GeBiTe$_3$ (P$\bar{3}$1m), selenium dopant on a tellurium site, 1 in 18 | N12 (remark: doubtful: it includes the strain energy of another functional's geometry) | substitution energy -0.3 eV
MnPd$_2$Ga, slab cut parallel to the (100) plane, about 8 Å thick ({110} on the underlying tetragonal axes), with In for the outermost Ga | HSE06 | calculated band gap 0.0 eV
Ge$_2$ZrF$_8$ (C2/m), isolated sheet, 2 layers | vdW-DF3-opt2 | ionization potential 7.3 eV
TaVFe$_4$ (F$\bar{4}$3m) | PBEsol+DMFT | largest lasting moment of a d shell in the paramagnet 0.823 μB | largest instantaneous moment of a d shell 2.051 μB
rutile TiO2 (P42/mnm) | SevenNet-l3i5 (machine-learned potential) | volume 11 Å³ per atom [lab value: volume 10.41 Å³/atom (diffraction)]
Mg2La3In4 (C2/m), (001) surface, 17.2 Å film | HSE06 (remark: doubtful: it includes the strain energy of another functional's geometry) | surface energy 0.7 J/m²
O1-NiO$_2$, chromium dopant on a nickel site, 1 in 9 | LDA | net spin moment of the cell 2 μB | largest spin moment on one atom 1.885 μB
K$_6$InTe$_4$Cl (P6$_3$mc), iodine dopant on a tellurium site (4-fold site), 1 in 8 | PBEsol | substitution energy 0.1 eV
Sc4ZrRu5 (P4/mmm), (110) surface, 6.8 Å film | HISS | density of states within about 0.2 eV of the Fermi level 0.661 states/eV per atom
WSeTe (Pmmn), isolated sheet, 2 layers | r²SCAN | ionization potential 4.9 eV
BaMg$_2$AgZn (I4mm), (1 0 0) surface, 4.6 Å film | HISS | calculated band gap 0.0 eV
AgCuAl$_6$ (Fm$\bar{3}$m), neutral copper-on-aluminum antisite defect, 32-atom cell, from the pure elements | MS-PBEl (remark: doubtful: it includes the strain energy of another functional's geometry) | formation energy -0.4 eV